{"formula": "Zn4SSe3", "sg": "I-42m", "case": "uniaxial strain ε = -1% along [001]", "xc": "DFT (PBEsol)", "lowest optical phonon at the zone centre (negative if imaginary) [cm⁻¹]": 71.48, "mean electronic relative permittivity": 7.077, "long-wavelength refractive index (mean over directions)": 2.660, "birefringence (extraordinary less ordinary index)": -0.009}
{"formula": "HfNa2Cs2Se3S", "sg": "P1", "xc": "DFT (PBEsol)", "lowest optical phonon at the zone centre (negative if imaginary) [cm⁻¹]": 23.59, "mean electronic relative permittivity": 3.471, "long-wavelength refractive index (mean over directions)": 1.863}
{"formula": "SbAsTe3", "sg": "Cm", "xc": "rVV10", "lowest optical phonon at the zone centre (negative if imaginary) [cm⁻¹]": 32.67}
{"formula": "AgLu2Mg", "sg": "Fm-3m", "xc": "DFT (PBEsol)", "lowest optical phonon at the zone centre (negative if imaginary) [cm⁻¹]": 73.05, "electrons' mean free path at 300 K [nm]": 3.788}
{"formula": "PbCdF6", "sg": "R-3", "xc": "DFT (PBEsol)", "lowest optical phonon at the zone centre (negative if imaginary) [cm⁻¹]": 92.40, "mean electronic relative permittivity": 2.713, "long-wavelength refractive index (mean over directions)": 1.647, "birefringence (extraordinary less ordinary index)": 0.033}
{"formula": "TaLuGe4", "sg": "Amm2", "xc": "DFT (PBEsol)", "remark": "doubtful: it relaxed to a cell whose proportions differ from the given one's by over 8%", "lowest optical phonon at the zone centre (negative if imaginary) [cm⁻¹]": 79.09}
{"formula": "MgRb2CsBr5", "sg": "Immm", "case": "+1.5% equibiaxial strain in (100)", "xc": "DFT (PBEsol)", "lowest optical phonon at the zone centre (negative if imaginary) [cm⁻¹]": 33.18, "mean electronic relative permittivity": 2.852, "long-wavelength refractive index (mean over directions)": 1.689}
{"formula": "MgCd4S5", "sg": "I-4m2", "xc": "hybrid DFT (HSE06)", "lowest optical phonon at the zone centre (negative if imaginary) [cm⁻¹]": 45.08}
{"formula": "YCd2SbO6", "sg": "R3", "xc": "DFT (PBEsol)", "lowest optical phonon at the zone centre (negative if imaginary) [cm⁻¹]": 86.57, "mean electronic relative permittivity": 4.667, "long-wavelength refractive index (mean over directions)": 2.160, "birefringence (extraordinary less ordinary index)": -0.057}
{"formula": "BeSrPH", "sg": "P3m1", "xc": "hybrid DFT (HSE06)", "lowest optical phonon at the zone centre (negative if imaginary) [cm⁻¹]": 190.8}
{"formula": "Pt2Pd2In", "sg": "Immm", "xc": "DFT (r2SCAN)", "lowest optical phonon at the zone centre (negative if imaginary) [cm⁻¹]": 62.89}
{"formula": "Bi2STeI2", "sg": "P3m1", "xc": "HSE06+D3", "lowest optical phonon at the zone centre (negative if imaginary) [cm⁻¹]": 15.34}
{"formula": "CuZr3Mg2", "sg": "P4/mmm", "xc": "MACE-MPA-0 (machine-learned potential)", "lowest optical phonon at the zone centre (negative if imaginary) [cm⁻¹]": 66.01}
{"formula": "PdTiHf", "sg": "P4/nmm", "xc": "MACE-MPA-0 (machine-learned potential)", "lowest optical phonon at the zone centre (negative if imaginary) [cm⁻¹]": 67.42}
{"formula": "SnO2", "sg": "Pnma", "xc": "DFT (PBEsol)", "lowest optical phonon at the zone centre (negative if imaginary) [cm⁻¹]": 84.10}
{"formula": "NbTa4HfC6", "sg": "P3m1", "xc": "PET-MAD-S 1.6 (machine-learned potential)", "lowest optical phonon at the zone centre (negative if imaginary) [cm⁻¹]": 70.25}
{"formula": "α-ZnP2", "sg": "P43212", "case": "+3% equibiaxial strain in (001)", "xc": "DFT (r2SCAN)", "lowest optical phonon at the zone centre (negative if imaginary) [cm⁻¹]": 58.32, "mean electronic relative permittivity": 9.062, "long-wavelength refractive index (mean over directions)": 3.010, "measured": "unstrained ZnP2 (P41212): refractive index 3.28 (single crystal, at 632.8 nm, in the basal plane, 293 K)"}
{"formula": "AsGa2Al2N5", "sg": "R3m", "xc": "SevenNet-l3i5 (machine-learned potential)", "lowest optical phonon at the zone centre (negative if imaginary) [cm⁻¹]": 44.00}
{"formula": "fluorite-type Sn2Pt", "sg": "Fm-3m", "xc": "DFT (PBEsol)", "lowest optical phonon at the zone centre (negative if imaginary) [cm⁻¹]": 131.6}
{"formula": "Al2In2N3As", "sg": "Pmm2", "case": "lattice parameters set to Ga2Al2N3As values", "xc": "hybrid DFT (HSE06)", "lowest optical phonon at the zone centre (negative if imaginary) [cm⁻¹]": 46.33}
{"formula": "Ga5P4Sb", "sg": "I-4", "xc": "GFN1-xTB (tight binding)", "lowest optical phonon at the zone centre (negative if imaginary) [cm⁻¹]": 74.01}
{"formula": "InPS3Se", "sg": "P1", "xc": "PET-OMAD-S+D3(BJ) (machine-learned potential)", "lowest optical phonon at the zone centre (negative if imaginary) [cm⁻¹]": 66.29}
{"formula": "AlGaCa2", "sg": "R3m", "xc": "rVV10", "remark": "doubtful: differences from other cells or methods may come from unequal k-meshes, smearings or other settings", "lowest optical phonon at the zone centre (negative if imaginary) [cm⁻¹]": 81.34}
{"formula": "Al2Pt2La", "sg": "P4/mmm", "xc": "hybrid DFT (HSE06)", "lowest optical phonon at the zone centre (negative if imaginary) [cm⁻¹]": 93.34}
{"formula": "WMo2Si6", "sg": "C222", "xc": "PET-MAD-S 1.6 (machine-learned potential)", "lowest optical phonon at the zone centre (negative if imaginary) [cm⁻¹]": 167.6}
{"formula": "SrLa2Hg3", "sg": "P4/mmm", "case": "+1.5% shear strain between [100] and [001]", "xc": "hybrid DFT (HSE06)", "lowest optical phonon at the zone centre (negative if imaginary) [cm⁻¹]": 40.06}
{"formula": "LaBa3", "sg": "P-6m2", "case": "lattice parameters set to Ba3Sr values", "xc": "hybrid DFT (HSE06)", "lowest optical phonon at the zone centre (negative if imaginary) [cm⁻¹]": 17.94}
{"formula": "TiCu2Al", "sg": "Fm-3m", "case": "+0.8% biaxial strain in the (001) plane", "xc": "DFT (r2SCAN)", "lowest optical phonon at the zone centre (negative if imaginary) [cm⁻¹]": 142.0}
{"formula": "ZrTeHBr", "sg": "R3m", "xc": "MACE-MPA-0+D3(BJ) (machine-learned potential)", "lowest optical phonon at the zone centre (negative if imaginary) [cm⁻¹]": 101.4}
{"formula": "NbCsNa2O4", "sg": "I-42m", "case": "lattice parameters set to Na2TlNbO4 values", "xc": "DFT (PBEsol)", "lowest optical phonon at the zone centre (negative if imaginary) [cm⁻¹]": 93.03, "mean electronic relative permittivity": 3.157, "long-wavelength refractive index (mean over directions)": 1.777, "birefringence (extraordinary less ordinary index)": 0.022}
{"formula": "SnNi", "sg": "P6/mmm", "xc": "DFT (PBEsol)", "lowest optical phonon at the zone centre (negative if imaginary) [cm⁻¹]": 79.95}
{"formula": "Be2C3", "sg": "Pnnm", "xc": "DFT-LDA", "lowest optical phonon at the zone centre (negative if imaginary) [cm⁻¹]": 263.7, "mean electronic relative permittivity": 7.458, "long-wavelength refractive index (mean over directions)": 2.731}